crystal, symmetry, method, remark, result, measured
brannerite-type ZnV2O6, C2/m, r²SCAN, -, net moment 0.00 μB/atom, -
orthorhombic CrVO4, -, r2SCAN+U, without LO-TO splitting, top optical phonon 943 cm-1, "highest zone-centre phonon = 930 cm⁻¹ (powder, Raman spectroscopy)"
popovite (Cu5O2(AsO4)2), -, r2SCAN+U, -, free path beyond which half of the heat is carried at 300 K by the Boltzmann equation in r2SCAN+U 23.6 nm; share of the heat-carrying phonons' scattering that is by four-phonon collisions at 300 K by the Boltzmann equation in r2SCAN+U 21.8 %; share of the lattice thermal conductivity in r2SCAN+U at 300 K that is left in grains of 50 nm 68.6 %, -
TaNi2Rh, #139, r2SCAN+rVV10, -, net moment 0.00 μB/atom, -